formula	space group	system	experiment	method	remark	calculated bandgap [eV]
ScCu$_4$As$_2$	P4$_2$/mnm	-	-	DFT (PBEsol)	-	0.0
KBiSe$_2$	P4/mbm	-	KBiSe2 (R-3m): optical gap 1.09 eV (at room temperature, by diffuse reflectance, on a powder)	HSE06 hybrid DFT	-	0.0
Rb$_2$Al$_2$BiAsH$_2$	Pm	uniaxially strained by -2.4% along [010], zero transverse strain	-	DFT-LDA	-	1.2
InSnCrH$_6$	P$\bar{6}$m2	-	-	DFT-LDA	-	0.0
RuRhCo$_2$Al$_4$	I4/mmm	(001)-plane biaxial strain: +1.5%, cell clamped out of plane	-	optB88-vdW	-	0.0
Fe$_3$Mo	Pm$\bar{3}$n	-	-	WC	doubtful	0.0
NaLiB$_2$C$_2$	P$\bar{6}$m2	+3% [0001] uniaxial strain	-	HSE06@PBE	-	1.6
Sc$_3$SbIn$_2$F$_{14}$	Imm2	-	-	GLLB-SC	-	6.3
MnPtS$_2$	R$\bar{3}$m	ferromagnetic (0001) sheets with alternating magnetization	-	DFT (PBEsol)	-	0.0
Sc$_2$AlCo$_3$	R$\bar{3}$m	-	-	DFT-LDA	-	0.0
Li$_2$Sn$_3$PbTe$_6$	C2/m	-	-	HSE06 hybrid DFT	-	0.0
Li2O	Pnma	+1.5% uniaxial strain along [001], other dimensions held	unstrained Li2O (Fm-3m): band gap 8.0 eV	r²SCAN0	-	8.7